[DFT-LDA] Cs5KCl6 (space group C2/m): effective mass of electrons = 0.48 m0
[HSE06@PBE] cotunnite (PbCl2) (space group Pnma): calculated minimum direct energy gap = 5.003 eV [experiment: band gap 4.86 eV (probably a direct gap, at an unstated temperature, from optical spectra, on microcrystals embedded in NaCl)]
[RPBE] (110) zinc-blende ZnO surface, 8.2 Å film: ionization potential (IP) = 5.78 eV [experiment: ZnO (P63mc): ionisation energy 7.47 eV]
[DFT (PBEsol)] (110) B20 NiSi surface (space group P213), 9.5 Å film: ⟨dNN⟩ = 2.293 Å, film thickness t from the outermost nuclear positions = 9.009 Å, shortest interatomic distance = 2.245 Å
[DFT (PBEsol)] NiAs-type NiSb: a = 3.914 Å, lattice parameter c = 5.078 Å [experiment: a = 3.942, c = 5.155 Å (NiAs type (B8), 50 at.% Sb)]
[DFT (PBE)] (010) MgBe3O4 surface (space group Cm), 7.1 Å film: conduction band minimum below the vacuum level = 1.91 eV
[DFT (PBE)] Cd5ZnSSe5 (space group P3m1), neutral V_Cd (site 3 of 5), 36-atom cell: mean outward relaxation of the nearest neighbours around the defect = -0.216 Å, largest displacement magnitude among host-lattice atoms = 0.238 Å
[DFT (PBEsol)] NiAl, thin (110)-oriented layer, about 12 Å thick, with Sn for the outermost Al: calculated band-gap energy = 0.00 eV
[DFT (PBEsol)] ordered CoGe0.25Si0.75 (space group R3), neutral Ge_Si, 32-atom cell, from the pure elements: defect formation energy = 0.93 eV
[r2SCAN meta-GGA] MgCd2Zn3O6 (space group Cm), neutral V_Cd (site 2 of 2), 36-atom cell: calculated widest gap in the density of states around EF = 1.127 eV, calculated energy separation between the highest filled and lowest empty states = 0.000 eV
[HSE06 hybrid DFT] YSc2AlN4 (space group Cm), (010) surface, 4.7 Å film (remark: doubtful: the step to a band edge, which was taken from another method's bands, may not hold here): calculated minimum direct energy gap = 0.402 eV
[DFT-LDA] Pt2Sn3 (space group P63/mmc), (0001) surface, 13.0 Å film: electron work function = 4.16 eV